Simulation summary

Sb₂AsPO₈ in Pm, monoclinic
functional: PBE+D3(BJ)
static k value: 27.1

Hf₂TiCN₂ in P3m1, trigonal, substitutional Cl impurity at the C site (Cl_C), substitution level 1/4
functional: r²SCAN+rVV10
density of states N(E) averaged over approximately EF ± 0.4 eV: 0.324 states/eV per atom

intermetallic Ni₃Bi₄(001) slab in C2/m, monoclinic, 5.5 Å thick film
functional: LDA
WF: 4.13 eV

W2Si3Ge in Amm2, (010) surface, 4.6 Å film
functional: r²SCAN
remark: doubtful
density of states N(E) averaged over approximately EF ± 0.2 eV: 0.643 states/eV per atom

gallium indium oxide GaInO₃ in R32, rhombohedral, neutral antisite Ga on the In sublattice (Ga_In), calculated in a cell of 40 atoms
functional: PBEsol
calculated maximum bandgap in the neighbourhood of the Fermi energy: 1.534 eV
calculated occupied-unoccupied gap: 1.534 eV
experiment: undoped GaInO3 (β-Ga2O3 type, C2/m): band gap = 3.3 eV (approximate)

Ti₂Nb₂CN₃ in I4/mmm, tetragonal, substitutional Pb impurity at the Nb site (Pb_Nb), substitution level 1/8
functional: PBEsol
density of states N(E) averaged over approximately EF ± 0.4 eV: 0.415 states/eV per atom

silicon dioxide(110) slab in C222₁, orthorhombic, 12.9 Å thick film
functional: LDA
ionization energy: 7.12 eV
experiment: SiO2 (amorphous): ionisation energy = 9.4 eV

WNbGeSi₃ in Pm, monoclinic
functional: optB88-vdW
calculated energy band gap: 0.00 eV

scandium indium oxide ScInO₃ in R3c, rhombohedral
functional: PBE
mean high-frequency relative permittivity: 4.806
orientationally averaged refractive index in the long-wavelength limit: 2.192
birefringence Δn (ne − no): -0.071

intermetallic ThCd₃ in P6₃/mmc, hexagonal
functional: r²SCAN
lattice constant a: 6.824 Å
cell parameter along the c axis: 4.928 Å
mass per unit volume: 9.514 g/cc
mean nearest-neighbour (NN) spacing: 3.112 Å
shortest interatomic distance d_min: 3.068 Å

lithium gallium sulfide in R3m, rhombohedral, substitutional Br impurity at the S site (Br_S) (next to 3 Ga and 1 Li), doped with 25% bromine
functional: PBE+D4
remark: doubtful: the moment doesn't fit the electron count, so bands are partly filled on this k-mesh
M_tot per cell: 0.791 μB
largest on-site spin moment: 0.370 μB

rhombohedral bismuth(III) selenide in R3̄m, rhombohedral, 2D form, number of layers: 2
functional: PBE+D3(BJ)
calculated min. direct gap: 0.537 eV
experiment: Bi2Se3 (tetradymite-type layered, R-3m): optical gap = 0.58 eV (few layers, film, 4 layers, optical absorption)

MoSi2-type Hf₂Cu(100) slab, 6.3 Å thick film
functional: PBEsol
density of states N(E) averaged over approximately EF ± 0.2 eV: 1.138 states/eV per atom

cotunnite-type zirconium dioxide(001) slab, 12.9 Å thick film
functional: PBEsol
ionization energy: 7.62 eV

lithium gold phosphide Li₂AuP in P6₃/mmc, hexagonal
functional: PET-OMat-S (machine-learned potential)
remark: without LO-TO splitting
maximum zone-center phonon frequency (no LO-TO splitting): 421 cm^-1

K2MgH2F2 in I4/mmm
functional: PBE+D3(BJ)
cell volume per atom: 15.7 Å^3/atom

iridium ditelluride(010) slab in C2/m, monoclinic, 8.0 Å thick film
functional: MACE-MPA-0 (machine-learned potential)
E_surf: 0.84 J m⁻²

RbKMg2F6 in P4/mmm, neutral F vacancy (site 1 of 3), 30-atom cell
functional: PBEsol
calculated maximum bandgap in the neighbourhood of the Fermi energy: 5.020 eV
calculated occupied-unoccupied gap: 0.571 eV

gold copper antimonide AuCuSb₂ in P3̄m1, trigonal, (101̄0)-oriented surface, 3.7 Å thick film
functional: PBEsol+D3
WF: 3.80 eV

fluorite calcium fluoride, substitutional Cl impurity at the F site (Cl_F), substitution level 1/16
functional: optB88-vdW
calculated maximum bandgap in the neighbourhood of the Fermi energy: 6.379 eV
calculated occupied-unoccupied gap: 6.379 eV
experiment: undoped CaF2 (Fm-3m): band gap = 12.0 eV (approximate value)

tantalum niobium nitride Ta₅NbN₃ in Cm, monoclinic, substitutional O impurity at the N site (O_N) (site 2 of 2), substitution level 1/9
functional: r²SCAN
lattice constant a: 5.278 Å
b-axis length: 9.175 Å
cell parameter along the c axis: 4.956 Å
average of the 6 shortest interatomic distances from the doping site: 2.169 Å
volume change per atom: 0.179 %

GeSb₂Se₂Te₂ in R3m, rhombohedral, substitutional Ga impurity at the Ge site (Ga_Ge), substitution level 1/4
functional: rev-vdW-DF2
energy of substitution: -0.07 eV

Al3As2Sb in P3m1, neutral Al vacancy (site 3 of 6), 36-atom cell, from the pure elements
functional: LDA
remark: doubtful: it includes the strain energy of another functional's geometry
E_f: 3.91 eV

intermetallic Cu₃Ga in P6₃/mmc, hexagonal
functional: PET-OMAD-S (machine-learned potential)
cell volume per atom: 12.0 Å^3/atom